First-principles data

MnFeNi6 in P4/mmm (+0.8% isotropic strain within the (001) plane) was studied in DFT-LDA, where its average DOS within approximately ±0.4 eV of the Fermi level equals 1.046 states/eV per atom, its spin polarization near E_F equals -9.73 %, its largest single-site spin moment (m_max) equals 2.832 Bohr magnetons, its strain-induced change in total energy equals 1.149 meV/atom and its mean in-plane normal stress in the tension-positive convention equals 2.241 GPa. A sheet of ReWS2Se2 (on the lattice of NbWS2Se2) was studied in GGA-PBEsol, where its magnetization M equals 0.0 μB per atom. Within GGA-PBE, β-gallium oxide (+2% [010] uniaxial strain, lateral dimensions fixed) is found to have a mean nearest-neighbor separation of 1.898 Å, a distance from oxygen to the closest atom in its first coordination shell of 1.864 Å and a largest O–ligand distance in the first coordination shell of 2.142 Å. Within PBE+D3(BJ), Mo4Se4TeS3 in Cm ([100] axis strained uniaxially by +3%) is found to have a calculated minimum direct band gap of 1.074 eV. silicon carbide (SiC) in P3m1 was studied in EDIP (force field), where its volume equals 10 Å³ per atom. Experiment gives SiC (24-layer polytype, R3m) a volume of 10.37 Å³/atom (diffraction). K2GeF6 in P-3m1 (+1% uniaxial strain along [0001]) was studied in MACE-MPA-0+D3(BJ) (machine-learned potential), where its volume equals 15 Å³ per atom. In the lab, unstrained K2GeF6 (P-3m1) shows a volume of 14.13 Å³/atom (diffraction). HfSnSe4 in P-3m1 (+1.6% isotropic strain within the (0001) plane) was studied in PBE+D3(BJ) (remark: doubtful: the gap is so narrow that the bands may be inverted), where its hole effective mass m_h* harmonically averaged over directions equals 0.461 mₑ. SnCSi2O8 in Imm2 (at p = 5 GPa) was studied in GGA-PBEsol, where its volume equals 9 Å³ per atom. Within PET-OMat-S (machine-learned potential), Ti2RuCu in P4mm is found to have a stiffness matrix element C44 of 78.77 GPa, a Hill-averaged Poisson ratio of 0.323, an aggregate compressional wave velocity V_P of 5.612 km/s, an aggregate shear-wave velocity V_S of 2.869 km/s and a Debye temperature from elastic constants of 391.5 K. Within AM05, B2Te5 in I4/m is found to have an electron effective mass of 0.31 mₑ. Within GGA-PBE, Ba2ZrSnO6 in P4/mmm (+2.4% biaxial strain in the (001) plane, other dimensions held) is found to have a mean in-plane normal stress in the tension-positive convention of 7.171 GPa. Within GGA-PBE, CaSnF4 in P21 is found to have a calculated minimum direct band gap of 3.832 eV. Within PET-OMat-S (machine-learned potential), galena (lead sulfide) (-1% isotropic strain within the (001) plane) is found to have a lowest zone-center optical phonon frequency (negative if imaginary) of 38.69 cm⁻¹. Ge5Si3 in Cm (+2% isotropic strain within the (001) plane) was studied in PET-MAD-S 1.6 (machine-learned potential), where its strain-induced change in total energy equals 8.041 meV/atom and its mean in-plane normal stress in the tension-positive convention equals 2.828 GPa. Within GGA-PBE, MoFeCo2P2 in P-62m is found to have an average DOS within approximately ±0.4 eV of the Fermi level of 0.753 states/eV per atom, a spin polarization near E_F of -20.07 % and a largest single-site spin moment (m_max) of 1.818 Bohr magnetons. AlB2N3 in Cmc21 (at p = 16 GPa) was studied in optB88-vdW, where its electron effective mass equals 0.89 mₑ. Within GGA-PBE, BaSrCoNiO5 in Pmmm (-4.5% biaxial strain in (100), no Poisson relaxation) is found to have a magnetization M of 0.4 μB per atom. Ce2CoO4 in I4/mmm was studied in MACE-MPA-0 (machine-learned potential), where its stiffness matrix element C44 equals 31.02 GPa, its Hill-averaged Poisson ratio equals 0.345, its aggregate compressional wave velocity V_P equals 5.258 km/s, its aggregate shear-wave velocity V_S equals 2.559 km/s and its Debye temperature from elastic constants equals 361.6 K. MgZn3O4 in P3m1 (+0.5% isotropic strain within the (0001) plane) was studied in GGA-PBE, where its strain-induced change in total energy equals 0.355 meV/atom and its mean in-plane normal stress in the tension-positive convention equals 1.015 GPa. Li2TaNbO6 in R3 (at 3 GPa) was studied in HSE06@PBE, where its calculated minimum direct band gap equals 5.578 eV. Within GGA-PBE, Mg3ZnO4 in Pm-3m (+1.6% biaxial strain in (001), no Poisson relaxation) is found to have a static relative permittivity of 16. A two-dimensional crystal of TiSSe (keeping the SnSSe lattice) was studied in rSCAN (remark: doubtful), where its ionisation energy equals 6.0 eV. silicon disulfide (SiS2) in Ibam (at p = 8 GPa) was studied in PBEsol+D3, where its calculated minimum direct band gap equals 1.974 eV. SiO2 in Cmcm (+1% biaxial strain in the (100) plane, other dimensions held) was studied in GGA-PBEsol, where its electron effective mass equals 0.61 mₑ. Experimentally, SiO2 (amorphous) has an electron mass of 0.5 m_e (film, tunnelling effective mass, thermally grown thin oxide, Fowler-Nordheim tunnelling).